TiAgZn6 (P4/mmm), Al_Zn (next to 2 Ag, 2 Ti and 8 Zn), 1 of 24 replaced
functional: r²SCAN
substitutional energy: 0.00 eV

La2Y2Sn2O (I4/mmm), V_Y⁰, 35-atom host supercell, chemical potentials taken from the elemental phases
functional: SevenNet-l3i5 (machine-learned potential)
ΔE_f: 1.33 eV

SrScHfPt2, thin film exposing the (100) face, thickness ≈ 9 Å, Ni substituted for the outermost Pt
functional: PBEsol
mean distance to the closest neighbouring atom: 2.630 Å
thickness between the outermost atoms: 6.685 Å
nearest-neighbor distance between a substituted site and the rest of the film: 2.383 Å

Mg2SSe (I-42d), (110) surface, 12.3 Å film
functional: rSCAN
electron affinity (EA): 3.08 eV

Y4O (Pm-3m), V_Y⁰ (14-fold site), 35 atoms/cell
functional: r²SCAN
electronic DOS in a window of about ±0.4 eV centered on the Fermi energy: 1.077 states/eV per atom

Zr2Pd4ZnAl (P-3m1)
functional: PBEsol
bulk modulus: 160 GPa

Ti2Sn (I4/mmm), (001) slab, 13.5 Å thick layer
functional: vdW-DF2
electronic DOS in a window of about ±0.2 eV centered on the Fermi energy: 1.793 states/eV per atom

Ca3Mg3In8 (C2/m), V_Mg⁰ (next to 4 In and 4 Mg), 28 atoms/cell
functional: PBEsol
electronic DOS in a window of about ±0.4 eV centered on the Fermi energy: 0.372 states/eV per atom

Zr4TiIn5 (P4/mmm)
functional: PET-OMAD-S (machine-learned potential)
volume: 20.6 A^3/atom

ScBi3Se4TeS (Cm)
functional: B3LYP
remark: doubtful: it includes the strain energy of another functional's geometry
enthalpy of mixing ΔH_mix from the C2/m end members Bi4Se4TeS and Sc4Se4TeS: -2.442 meV per atom

ZrTiN2 (C2/m), (010) surface, 4.7 Å film
functional: optB88-vdW
E_vac − E_F: 3.46 eV

Cu2GeS2Se (Imm2), (010) slab, 5.6 Å thick layer
functional: HISS
calculated min. direct gap: 1.610 eV

CaPd2Ag4 (I4/mmm)
functional: PBEsol
electronic DOS in a window of about ±0.4 eV centered on the Fermi energy: 0.343 states/eV per atom

Sc5Sb4Te (I4/m)
functional: r²SCAN
electronic DOS in a window of about ±0.4 eV centered on the Fermi energy: 0.302 states/eV per atom

NbVI6 (P-31m)
functional: LDA
remark: doubtful: the moment doesn't fit the electron count, so bands are partly filled on this k-mesh
maximum spin magnetic moment on a single atom: 2.109 Bohr magnetons

tetragonal YNbO4, Bi_Nb, x_Bi = 25%
functional: r²SCAN
remark: doubtful: the cells may differ in a second way, such as a distortion that only some of them made, so their differences needn't come from the stated change
calculated largest gap near E_F: 2.520 eV
calculated energy gap between occupied and unoccupied states: 2.520 eV
experimental value: undoped YNbO4 (monoclinic fergusonite, C2/c): band gap = 4.55 eV (powder, UV-vis diffuse reflectance)

cubic TiAl3, W_Ti, x_W = 12.5%
functional: r2SCAN+SOC
electronic DOS in a window of about ±0.4 eV centered on the Fermi energy: 0.543 states/eV per atom

MgCdZnTe3 (Imm2), (010) slab, 6.7 Å thick layer
functional: mTASK
VBM depth below vacuum: 5.50 eV

MgPt5Zn4 (P4/mmm), (101) slab, 8.5 Å thick layer
functional: LDA
remark: doubtful: it includes the strain energy of another functional's geometry
γ_surf: 2.08 J/m²

In2Ga2Al3Sb7 (P1), Ga_In⁰ (site 1 of 2), 28 atoms/cell
functional: GW (G₀W₀@r2SCAN)
calculated largest gap near E_F: 1.163 eV
calculated energy gap between occupied and unoccupied states: 1.163 eV

TaFeIrAl (I-4m2), Zn substituting for Al, 1 in 8
functional: PBEsol+DMFT
largest paramagnetic-state d-shell local moment at long times: 1.034 Bohr magnetons
largest instantaneous d-shell moment m_inst: 1.874 Bohr magnetons

Sr3Ga3Ge2TaO14 (P321), V_Ge⁰, 46 atoms/cell
functional: r2SCAN+D3(BJ)-ATM
net spin magnetic moment per cell: 2 Bohr magnetons
maximum spin magnetic moment on a single atom: 0.979 Bohr magnetons

Mn3Fe6PdNi2 (P4mm), Ge_Ni (next to 8 Fe and 4 Mn), 1 of 8 replaced
functional: r²SCAN
electronic DOS in a window of about ±0.4 eV centered on the Fermi energy: 0.601 states/eV per atom
spin polarisation in the vicinity of the Fermi level: -49.11 %
maximum spin magnetic moment on a single atom: 3.610 Bohr magnetons

Fr2LuAgBr6 (Fm-3m), H_i⁰, 30 atoms/cell
functional: DD-RSH-CAM
calculated largest gap near E_F: 5.074 eV
calculated energy gap between occupied and unoccupied states: 5.074 eV
net spin magnetic moment per cell: 1 Bohr magnetons
maximum spin magnetic moment on a single atom: 0.828 Bohr magnetons